DFT results

1. In₆GaAlN₆Sb₂ (Cm), at the lattice parameters of AlGaIn₆N₆As₂: DFT (r2SCAN) density of states N(E) averaged over approximately EF ± 0.4 eV 0.142 states/eV per atom
2. Fe₂BaN₄O₁₄ (C2/c): DFT (PBEsol) density of states N(E) averaged over approximately EF ± 0.4 eV 0.347 states/eV per atom, spin polarization P close to the Fermi level -27.48 %, highest spin moment of any atom 3.498 μ_B
3. WNb₅C₃N₃ (P3m1), -2.25% (101̄0) biaxial strain, out-of-plane dimension fixed: DFT (r2SCAN) density of states N(E) averaged over approximately EF ± 0.4 eV 0.342 states/eV per atom, strain energy Es 30.18 meV atom⁻¹, average in-plane normal stress (+ tensile, − compressive) -20.29 GPa
4. B₁₃O₂ (R3̄m): AM05 (remark: doubtful: the average over energy may be far from the value at the Fermi level itself, and can even change the other way) density of states N(E) averaged over approximately EF ± 0.4 eV 0.179 states/eV per atom
5. V₃HfS₅Te₃ (P3m1): r2SCAN+D3(BJ) density of states N(E) averaged over approximately EF ± 0.4 eV 0.413 states/eV per atom, spin polarization P close to the Fermi level 24.75 %, highest spin moment of any atom 1.254 μ_B
6. Ni₂PdPt (R3̄m), FM: DFT (PBEsol) density of states N(E) averaged over approximately EF ± 0.4 eV 1.522 states/eV per atom, spin polarization P close to the Fermi level -43.98 %, highest spin moment of any atom 0.753 μ_B
7. Rh₂USi₂ (Fmmm), +2.25% (110) biaxial strain, out-of-plane dimension fixed: PBEsol+SOC density of states N(E) averaged over approximately EF ± 0.4 eV 1.362 states/eV per atom, highest spin moment of any atom 1.456 μ_B, magnitude of the largest atomic orbital magnetic moment 2.292 μ_B; vs observed: unstrained Rh2USi2 (I4/mmm): ordered moment 1.96 μB (powder, for U, 4.2 K, neutron diffraction)
8. BiPt₂SbAs₂ (P2₁): DFT-LDA density of states N(E) averaged over approximately EF ± 0.4 eV 0.205 states/eV per atom
9. SnFe₂Mn (P4/mmm), at the lattice parameters of MnFe₂Al: optB86b-vdW density of states N(E) averaged over approximately EF ± 0.4 eV 0.988 states/eV per atom, spin polarization P close to the Fermi level 21.69 %, highest spin moment of any atom 2.630 μ_B
10. Ta₂Ca₃O₃S₄ (P6₃): DFT (PBEsol) density of states N(E) averaged over approximately EF ± 0.4 eV 0.274 states/eV per atom, elastic stiffness coefficient c11 -282.7 GPa, elastic stiffness coefficient c12 418.9 GPa, elastic stiffness coefficient c13 50.14 GPa, elastic stiffness coefficient c33 131.4 GPa, elastic stiffness coefficient c44 28.53 GPa
11. WVSSe2Te (P3m1), on the lattice of WMoSSe2Te: DFT-LDA density of states N(E) averaged over approximately EF ± 0.4 eV 0.442 states/eV per atom, spin polarization P close to the Fermi level -7.46 %, highest spin moment of any atom 0.712 μ_B
12. Ni₂PdCu₃Fe₆ (P4/mmm): hybrid DFT (HSE06) density of states N(E) averaged over approximately EF ± 0.4 eV 0.409 states/eV per atom, spin polarization P close to the Fermi level -47.52 %, highest spin moment of any atom 3.247 μ_B
13. AuPd (Fd3̄m): WC (remark: doubtful: the k-mesh, or the interpolation on it, may be too coarse) density of states N(E) averaged over approximately EF ± 0.4 eV 0.859 states/eV per atom
14. Al₂Cr₄SiC (P6̄m2): DFT-LDA density of states N(E) averaged over approximately EF ± 0.4 eV 0.993 states/eV per atom, highest spin moment of any atom 0.002 μ_B
15. IrTi₂WO₈ (Cmm2), ε = +1.5% along [001], all other strain components zero: DFT (r2SCAN) density of states N(E) averaged over approximately EF ± 0.4 eV 0.253 states/eV per atom, strain energy Es 2.650 meV atom⁻¹, σ_uniaxial (tensile > 0) 5.633 GPa
16. PdFeSe₄ (P2₁/c): DFT (PBEsol) density of states N(E) averaged over approximately EF ± 0.4 eV 0.637 states/eV per atom
17. Zr₄S₂Se₅Te (P3m1): HSE06+D3(BJ) density of states N(E) averaged over approximately EF ± 0.4 eV 0.141 states/eV per atom
18. Nb₇C₂N₅ (Immm), +1% (010) biaxial strain: DFT (PBEsol) density of states N(E) averaged over approximately EF ± 0.4 eV 0.431 states/eV per atom, strain energy Es 4.235 meV atom⁻¹, average in-plane normal stress (+ tensile, − compressive) 6.443 GPa
19. NiVSb (Pnma), at the lattice parameters of VNiAs: rMS-RPBEl density of states N(E) averaged over approximately EF ± 0.4 eV 0.780 states/eV per atom
20. Cd₂RbCsSbAs (P4mm): DFT (PBEsol) density of states N(E) averaged over approximately EF ± 0.4 eV 0.091 states/eV per atom, energy relative to the Imm2 ordering 4.548 meV atom⁻¹
21. Sn₃VS₄Te₄ (P3m1): r2SCAN+rVV10 density of states N(E) averaged over approximately EF ± 0.4 eV 0.381 states/eV per atom, spin polarization P close to the Fermi level 31.20 %, highest spin moment of any atom 1.641 μ_B
22. W₄TaS₉Te (R3m): BEEF-vdW density of states N(E) averaged over approximately EF ± 0.4 eV 0.167 states/eV per atom
23. Nb3VO8 (Pmmm), -2.4% uniaxial strain along [100], other dimensions held: DFT (r2SCAN) density of states N(E) averaged over approximately EF ± 0.4 eV 0.382 states/eV per atom, spin polarization P close to the Fermi level 43.46 %, highest spin moment of any atom 1.923 μ_B, strain energy Es 7.697 meV atom⁻¹, σ_uniaxial (tensile > 0) -8.424 GPa
24. YSc₃N₂ (P6₃/mmc), +2.4% (0001) biaxial strain: r2SCAN+rVV10 density of states N(E) averaged over approximately EF ± 0.4 eV 0.773 states/eV per atom